formula & symmetry & case & theory & result & measured \\
\hline
AgAlSe2 & R-3m & on the lattice of AgAlS2 & HISS & theoretical direct gap E$_{g}$,dir 2.985 eV & unstrained AgAlSe2 (chalcopyrite, I-42d): band gap 2.55 eV \\
InGaAl3N5 & R3m & - & AK13 & theoretical direct gap E$_{g}$,dir 1.742 eV & - \\
antifluorite Li$_{2}$O & - & - & r²SCAN & theoretical direct gap E$_{g}$,dir 6.101 eV & - \\
Na$_{4}$H$_{2}$O$_{2}$BrCl & No. 6 & - & HSE06 & theoretical direct gap E$_{g}$,dir 5.024 eV & - \\
AuCa2N & No. 160 & - & SCAN & theoretical direct gap E$_{g}$,dir 0.993 eV & - \\
monoclinic Lu$_{2}$O$_{3}$ & No. 12 & - & HLE16 & theoretical direct gap E$_{g}$,dir 5.621 eV & Lu2O3 (Ia-3): band gap 5.5 eV (optical edge) \\
Sb$_{2}$S$_{3}$ & No. 43 & - & r2SCAN0 & theoretical direct gap E$_{g}$,dir 3.141 eV & Sb2S3 (Pnma): smallest direct gap 1.72 eV (single crystal, optical absorption) \\
MgCN$_{2}$ & No. 166 & +2.25% equibiaxial strain in (0001), other strain components zero & HSE06 & theoretical direct gap E$_{g}$,dir 5.727 eV; energy relative to the unstrained structure 6.038 meV per atom; mean biaxial stress (tension positive) 4.059 GPa & - \\
LuSi2NbO8 & I-4m2 & - & LAK & theoretical direct gap E$_{g}$,dir 3.375 eV & - \\
Ga2BP3 & P3m1 & -2.25% biaxial strain in the (0001) plane & MS2 & theoretical direct gap E$_{g}$,dir 1.542 eV & - \\
Lu$_{5}$InWO$_{12}$ & No. 1 & - & HSE06 & theoretical direct gap E$_{g}$,dir 4.393 eV & - \\
GaAl$_{2}$P$_{2}$Sb & No. 119 & 2 GPa & TASK & theoretical direct gap E$_{g}$,dir 1.718 eV & - \\